{"compound": "ordered CuAlTe1.5S0.5", "space_group": "C2", "method": "r2SCAN+rVV10 and r2SCAN", "most intense Raman peak [1/cm]": 226, "area fraction of the most intense Raman line in per cent": 37, "scattering efficiency of the strongest Raman line [×10⁻⁹ per cm per sr]": 2100, "Raman efficiency summed over all modes [×10⁻⁹ per cm per sr]": 5700, "average electronic dielectric constant": 8.09}
{"compound": "zinc dichromate", "space_group": "P21", "method": "r²SCAN", "most intense Raman peak [1/cm]": 988, "area fraction of the most intense Raman line in per cent": 13, "scattering efficiency of the strongest Raman line [×10⁻⁹ per cm per sr]": 220, "Raman efficiency summed over all modes [×10⁻⁹ per cm per sr]": 1700, "average electronic dielectric constant": 3.33}
{"compound": "Hf(H2PO4)(PO4)·2H2O", "space_group": "P21", "method": "r2SCAN+rVV10 and r2SCAN", "most intense Raman peak [1/cm]": 3383, "area fraction of the most intense Raman line in per cent": 11, "scattering efficiency of the strongest Raman line [×10⁻⁹ per cm per sr]": 31, "Raman efficiency summed over all modes [×10⁻⁹ per cm per sr]": 270, "average electronic dielectric constant": 2.46}
{"compound": "lutetium pyrosilicate", "space_group": "C2/m", "method": "r²SCAN", "most intense Raman peak [1/cm]": 412, "area fraction of the most intense Raman line in per cent": 17, "scattering efficiency of the strongest Raman line [×10⁻⁹ per cm per sr]": 15, "Raman efficiency summed over all modes [×10⁻⁹ per cm per sr]": 90, "average electronic dielectric constant": 3.10}
{"compound": "YScO3", "space_group": "Pnma", "method": "r²SCAN", "most intense Raman peak [1/cm]": 449, "area fraction of the most intense Raman line in per cent": 13, "scattering efficiency of the strongest Raman line [×10⁻⁹ per cm per sr]": 45, "Raman efficiency summed over all modes [×10⁻⁹ per cm per sr]": 340, "average electronic dielectric constant": 4.35}
{"compound": "PbAl2O4", "space_group": "Ama2", "method": "r²SCAN", "most intense Raman peak [1/cm]": 79, "area fraction of the most intense Raman line in per cent": 47, "scattering efficiency of the strongest Raman line [×10⁻⁹ per cm per sr]": 150, "Raman efficiency summed over all modes [×10⁻⁹ per cm per sr]": 320, "average electronic dielectric constant": 3.46}
{"compound": "InAl2Sb3", "space_group": "Cc", "method": "r2SCAN+rVV10 and r2SCAN", "most intense Raman peak [1/cm]": 132, "area fraction of the most intense Raman line in per cent": 21, "scattering efficiency of the strongest Raman line [×10⁻⁹ per cm per sr]": 1500, "Raman efficiency summed over all modes [×10⁻⁹ per cm per sr]": 7200, "average electronic dielectric constant": 11.30}
{"compound": "ordered ZnSe0.2S0.8", "space_group": "P3m1", "method": "r²SCAN", "most intense Raman peak [1/cm]": 274, "area fraction of the most intense Raman line in per cent": 20, "scattering efficiency of the strongest Raman line [×10⁻⁹ per cm per sr]": 13, "Raman efficiency summed over all modes [×10⁻⁹ per cm per sr]": 65, "average electronic dielectric constant": 5.57}
{"compound": "NaBaPdH3", "space_group": "P63/mmc", "method": "r²SCAN", "most intense Raman peak [1/cm]": 1564, "area fraction of the most intense Raman line in per cent": 56, "scattering efficiency of the strongest Raman line [×10⁻⁹ per cm per sr]": 540, "Raman efficiency summed over all modes [×10⁻⁹ per cm per sr]": 970, "average electronic dielectric constant": 5.51}
{"compound": "alpha-lithium iodate", "method": "r²SCAN", "most intense Raman peak [1/cm]": 790, "area fraction of the most intense Raman line in per cent": 29, "scattering efficiency of the strongest Raman line [×10⁻⁹ per cm per sr]": 560, "Raman efficiency summed over all modes [×10⁻⁹ per cm per sr]": 1900, "average electronic dielectric constant": 3.44, "observed": "electronic permittivity 3.06 (along c, measured optical dielectric tensor)"}
{"compound": "Ag2CdSiTeS3", "space_group": "Cm", "method": "r²SCAN", "most intense Raman peak [1/cm]": 220, "area fraction of the most intense Raman line in per cent": 22, "scattering efficiency of the strongest Raman line [×10⁻⁹ per cm per sr]": 1000, "Raman efficiency summed over all modes [×10⁻⁹ per cm per sr]": 4500, "average electronic dielectric constant": 6.68}
{"compound": "AgZn2GaTe4", "space_group": "I-42m", "method": "r2SCAN+rVV10 and r2SCAN", "most intense Raman peak [1/cm]": 132, "area fraction of the most intense Raman line in per cent": 36, "scattering efficiency of the strongest Raman line [×10⁻⁹ per cm per sr]": 2400, "Raman efficiency summed over all modes [×10⁻⁹ per cm per sr]": 6600, "average electronic dielectric constant": 8.77}
{"compound": "SrBe3O4", "space_group": "P-62c", "method": "r²SCAN", "most intense Raman peak [1/cm]": 820, "area fraction of the most intense Raman line in per cent": 24, "scattering efficiency of the strongest Raman line [×10⁻⁹ per cm per sr]": 9.5, "Raman efficiency summed over all modes [×10⁻⁹ per cm per sr]": 40, "average electronic dielectric constant": 2.98}
{"compound": "TaTeO5", "space_group": "P1", "method": "r²SCAN", "most intense Raman peak [1/cm]": 799, "area fraction of the most intense Raman line in per cent": 16, "scattering efficiency of the strongest Raman line [×10⁻⁹ per cm per sr]": 450, "Raman efficiency summed over all modes [×10⁻⁹ per cm per sr]": 2900, "average electronic dielectric constant": 5.14}
{"compound": "BaSrMgSi2O7", "space_group": "P21", "method": "r²SCAN", "most intense Raman peak [1/cm]": 895, "area fraction of the most intense Raman line in per cent": 28, "scattering efficiency of the strongest Raman line [×10⁻⁹ per cm per sr]": 21, "Raman efficiency summed over all modes [×10⁻⁹ per cm per sr]": 77, "average electronic dielectric constant": 2.77}
{"compound": "InGeS3", "space_group": "P-31m", "method": "r2SCAN+rVV10 and r2SCAN", "most intense Raman peak [1/cm]": 250, "area fraction of the most intense Raman line in per cent": 62, "scattering efficiency of the strongest Raman line [×10⁻⁹ per cm per sr]": 3200, "Raman efficiency summed over all modes [×10⁻⁹ per cm per sr]": 5200, "average electronic dielectric constant": 6.58}